Calculated properties

Q: What does DFT (PBE) give for tetragonal NaSb (sodium antimonide) (space group P4/mmm, no. 123)?
A: The N(E) within ~0.2 eV of E_F is 0.304 states/eV per atom and the average electron speed at the Fermi level is 11.73 10⁵ m/s.

Q: What does DFT (PBE) give for orthorhombic Cs3RbF4 (cesium rubidium fluoride) (space group Cmmm, no. 65) (+1.5% strain along the [100] axis, no transverse cell relaxation)?
A: The theoretical E_gap is 5.2 eV.

Task: estimate the DFT (PBE) result for cubic intermetallic Co2FeTl (space group Fm-3m, no. 225).
Answer: average electron speed at the Fermi level 5.192 10⁵ m/s and highest spin magnetic moment among all atomic sites 2.896 μ_B

Task: estimate the DFT (PBEsol) result for monoclinic SnGe2SiO8 (space group C2, no. 5) (-3% biaxial strain parallel to (100)).
Answer: theoretical smallest direct gap 2.863 eV

Q: What does DFT-LDA give for Sn4S5Se2Te (space group Cm) (+2.25% biaxial strain in the (001) plane)?
A: The N(E) within ~0.4 eV of E_F is 0.146 states/eV per atom, the ΔE vs. the undeformed cell is 6.502 meV per atom and the mean in-plane stress σ_∥ (positive = tensile) is 1.859 GPa.

Q: What does r2SCAN meta-GGA give for monoclinic intermetallic NbW2Mo3 (space group C2/m, no. 12) (+0.8% biaxial strain parallel to (010))?
A: The longest W bond length in the first coordination shell is 2.779 Å and the lattice strain Δd/d_0 of the (010) planes is -0.776 %.

Task: estimate the Tersoff (force field) result for ST12 germanium.
Answer: volume 22 Å3/atom
When it is measured, the volume is 20.45 Å³/atom (diffraction).

Q: What does DFT (PBEsol) give for monoclinic Mn2PBr (space group Cm, no. 8) (under uniaxial strain of -1% in the [100] direction)?
A: The N(E) within ~0.4 eV of E_F is 0.419 states/eV per atom and the highest spin magnetic moment among all atomic sites is 3.687 μ_B.

Q: What does rev-vdW-DF2 give for PbGeMo2Te6 (space group R3) (+3% biaxial strain in the (0001) plane)?
A: The magnetic moment per atom is 0.4 Bohr magnetons per atom.

Task: estimate the r2SCAN meta-GGA result for PbLaAlO4 (space group I4mm).
Answer: mass per unit volume 8.017 g/cc, mean NN distance 2.100 Å, lattice constant a 3.782 Å, unit-cell edge length c 12.66 Å and mean distance between the lead site and the 9 closest atoms 2.676 Å

Q: What does SevenNet-0 (machine-learned potential) give for cubic LiInIr4O8 (lithium indium iridium oxide) (space group F-43m, no. 216)?
A: The enthalpy of formation is -0.8 eV per atom.

Q: What does DFT (PBEsol) give for cubic Cs2LiSbI6 (space group Fm-3m, no. 225) (-1.5% biaxial strain parallel to (001)) (remark: without LO-TO splitting)?
A: The top zone-centre optical mode is 234 cm^-1.

Task: estimate the SevenNet-l3i5 (machine-learned potential) result for orthorhombic TaNbN2 (tantalum niobium nitride) (space group Ama2, no. 40).
Answer: enthalpy of formation -1.2 eV per atom

Q: What does r2SCAN meta-GGA give for Pt2AgCu (space group Fm-3m)?
A: The N(E) within ~0.2 eV of E_F is 0.908 states/eV per atom and the average electron speed at the Fermi level is 3.146 10⁵ m/s.

Q: What does SCAN give for trigonal Ti2VCN2 (space group P-3m1, no. 164) (remark: doubtful: it includes the strain energy of another functional's geometry)?
A: The enthalpy of formation is -1.4 eV per atom.

Q: What does r2SCAN meta-GGA give for trigonal LiNiGaCl6 (lithium nickel gallium chloride) (space group P-31c, no. 163) (remark: not the ground state)?
A: The mass per unit volume is 3.352 g/cc, the mean NN distance is 2.400 Å, the lattice constant a is 6.036 Å, the unit-cell edge length c is 10.93 Å and the mean distance between the nickel site and the 6 closest atoms is 2.439 Å.

Task: estimate the PET-OMat-S (machine-learned potential) result for tetragonal HfTiNbN3 (hafnium titanium niobium nitride) (space group I4mm, no. 107) (+3% biaxial strain parallel to (110)).
Answer: ΔE vs. the undeformed cell 32.29 meV per atom and mean in-plane stress σ_∥ (positive = tensile) 14.26 GPa

Task: estimate the DFT (PBEsol) result for an ultrathin sheet of Nb2SeTe3 (ε_xx = +1.6%, other strain components zero, x ∥ shortest lattice vector).
Answer: mean NN distance 2.671 Å, z_max − z_min of the atomic positions 3.735 Å, minimum distance from Se to its nearest neighbors 2.558 Å and longest Se bond length in the first coordination shell 2.568 Å

Task: estimate the PW91 result for cubic Cu (copper) (space group Fm-3m, no. 225) (under uniaxial strain of +1% in the [111] direction).
Answer: volume 12 Å3/atom
When unstrained Cu (Fm-3m) is measured, the volume is 11.81 Å³/atom (diffraction).

Q: What does DFT (PBEsol) give for orthorhombic Sr6CGeO2 (space group Imm2, no. 44)?
A: The effective mass of electrons is 0.23 mₑ.

Q: What does r2SCAN meta-GGA give for rhombohedral NaAsNF (space group R3m, no. 160)?
A: The volume is 13 Å3/atom.

Task: estimate the DFT (PBE) result for rhombohedral MnVO3 (manganese vanadium oxide) (space group R-3, no. 148).
Answer: volume 10 Å3/atom

Q: What does DFT (PBEsol) give for HfVTi2O8 (space group Cmm2) (+0.5% biaxial strain in the (100) plane)?
A: The volume is 11 Å3/atom.

Task: estimate the r2SCAN meta-GGA result for L10 PtNi (space group P4/mmm, no. 123) (at 16 gigapascals).
Answer: N(E) within ~0.2 eV of E_F 1.613 states/eV per atom